Compound, Space group, Case, Method, Remark, Result, experiment
Lu4PdPt3P4, Fmm2, -, r²SCAN, -, average distance between Pd and its 3 nearest neighbours 2.347 Å, -
SnAuHf, "F-43m, cubic", -, PET-OMat-S (machine-learned potential), without LO-TO splitting, highest Γ-point phonon frequency 135 cm^-1, -
PdGe, "P213, cubic", cell parameters taken from NiGe, HSE06, -, calculated energy band gap 0.00 eV, -
MgPbSSe, "R3m, rhombohedral", -, GGA-PBEsol, doubtful, average high-frequency dielectric constant 10.13; isotropic average of the lattice thermal conductivity tensor at room temperature 1.746 W/m-K; phonon thermal conductivity κ_ph in the plane normal to c at room temperature 1.692 W/m-K; c-axis lattice thermal conductivity at room temperature 1.853 W/m-K; average κ_L at room temperature (isotopically pure) 1.754 W/m-K; direction-averaged n(0) 3.183, -
Nb6C2ON3, "Cm, monoclinic", (001) in-plane biaxial strain of -1.2%, GGA-PBEsol, -, lowest Γ-point phonon frequency excluding acoustic modes (imaginary reported as negative) 184.8 cm^-1, -
Ti4IrAu, P4/mmm, -, GGA-PBEsol, "doubtful: the average over energy may be far from the value at the Fermi level itself, and can even change the other way", "near-Fermi-level density of states (DOS, window half-width ≈ 0.2 eV) 0.499 states/eV per atom", -
Cu4Hg2SiGeS8, Pm, -1% uniaxial strain along [100], HSE06, -, distance from mercury to the furthest atom in its first coordination sphere 2.588 Å; average strain perpendicular to the loading direction 0.258 %, -
W2Mo5Nb, "P-4m2, tetragonal", -, vdW-DF3-opt2, -, cell volume per atom 16.1 Å³ per atom, -
Au7Ni, "Fm-3m, cubic", -, SevenNet-l3i5 (machine-learned potential), without LO-TO splitting, highest Γ-point phonon frequency 168 cm^-1, -
AlSc2CaO, "P4/mmm, tetragonal", -, SevenNet-0 (machine-learned potential), -, lowest Γ-point phonon frequency excluding acoustic modes (imaginary reported as negative) 126.5 cm^-1, -
AuCd, Pnma, -, rMS-RPBEl, -, cell volume per atom 18.6 Å³ per atom, AuCd (Pm-3m): volume = 18.30 Å³/atom (diffraction)
Ga2SiS, "I-42d, tetragonal", uniaxially strained by +1% along [100], r²SCAN, -, unit-cell edge length c 11.21 Å; ρ_calc 3.837 g/cc; mean NN distance 2.394 Å; smallest first-neighbour distance of sulfur 2.444 Å; distance from sulfur to the furthest atom in its first coordination sphere 2.450 Å; average strain perpendicular to the loading direction -0.326 %, -
Ir2TiCaGe, "I-4m2, tetragonal", -, GGA-PBEsol, -, "near-Fermi-level density of states (DOS, window half-width ≈ 0.2 eV) 0.671 states/eV per atom; Voigt–Reuss–Hill shear modulus 34.25 GPa; aggregate Young's modulus Y (VRH) 95.16 GPa; C11 159.0 GPa; C12 122.2 GPa; C13 129.0 GPa", -
MgKCsSe2, "I-4m2, tetragonal", -, AM05, -, median photon energy of the optical transitions 4.900 eV, -
stishovite (SiO2), P42/mnm, -, LDA, doubtful: it includes the strain energy of another functional's geometry, enthalpy of formation -3.16 eV per atom, "formation enthalpy = -874.4 kJ/mol, or -3.0207 eV/atom (stishovite, 298 K)"
TlCu2BSe4, "I-4, tetragonal", -, r²SCAN, -, lowest Γ-point phonon frequency excluding acoustic modes (imaginary reported as negative) 52.49 cm^-1, -
GaAgC4N4, "P-43m, cubic", -, GGA-PBEsol, -, cell volume per atom 22.9 Å³ per atom, -
Ag2Ba, "P6/mmm, hexagonal", -, r²SCAN, -, lattice parameter a 4.859 Å; unit-cell edge length c 4.363 Å; ρ_calc 6.572 g/cc; mean NN distance 3.055 Å; average distance between Ag and its 3 nearest neighbours 2.805 Å, -
Pt6W3Cr2V, "C2/m, monoclinic", -, GGA-PBEsol, -, "near-Fermi-level density of states (DOS, window half-width ≈ 0.4 eV) 0.827 states/eV per atom; spin polarisation in the vicinity of the Fermi level 18.31 %; Voigt–Reuss–Hill shear modulus 155.4 GPa; aggregate Young's modulus Y (VRH) 392.3 GPa; max. Γ phonon freq. (computed cell) 254.5 cm^-1; largest atomic spin magnetic moment 1.844 Bohr magnetons", -
TiTa3Nb2C6, P3m1, -, HSE06, -, "near-Fermi-level density of states (DOS, window half-width ≈ 0.4 eV) 0.267 states/eV per atom", -
ScNaS2, "R3m, rhombohedral", -, PET-MAD-S 1.6 (machine-learned potential), -, cell volume per atom 20.5 Å³ per atom, -
Co3Ni2Pt, "P4/mmm, tetragonal", cell parameters taken from PtNi2Al3, GGA-PBEsol, -, magnetic moment 1.21 μB per atom, -
Hf6Te3Se, "Amm2, orthorhombic", -, HSE06+D3(BJ), -, cell volume per atom 22.2 Å³ per atom, -
GaAl3Ca2Te8, "Pm, monoclinic", -, r²SCAN, -, low-frequency dielectric constant 13.8, -
Tl3TeBr, "C2/m, monoclinic", -, GGA-PBEsol, without LO-TO splitting, highest Γ-point phonon frequency 106 cm^-1, -
LuMg2As2, "P-3m1, trigonal", -, r²SCAN, -, compression modulus 73 GPa, -
Sn5Mg, "P-62m, hexagonal", -, OFR2, -, "near-Fermi-level density of states (DOS, window half-width ≈ 0.2 eV) 0.494 states/eV per atom", -
BaCu2SiSe2Te2, C2, -, GGA-PBEsol, doubtful, average high-frequency dielectric constant 9.636; direction-averaged n(0) 3.104, -
Ag3C3N3Te2S, Cm, -, r²SCAN, -, direction-averaged hole mass m_h (harmonic mean) 0.527 m₀; max. Γ phonon freq. (computed cell) 2203 cm^-1; excess enthalpy over a mechanical mixture of R3m AgCNS and R3m AgCNTe 2.911 meV atom⁻¹, -
V2WZr, "Fm-3m, cubic", -, GGA-PBEsol, without LO-TO splitting, highest Γ-point phonon frequency 238 cm^-1, -
GaAlN2, "R3m, rhombohedral", (0001) in-plane biaxial strain of -0.8%, GGA-PBEsol, -, cell volume per atom 10.8 Å³ per atom, -
Cr7Mo, "I4/mmm, tetragonal", -, HSE06, -, cell volume per atom 11.7 Å³ per atom, -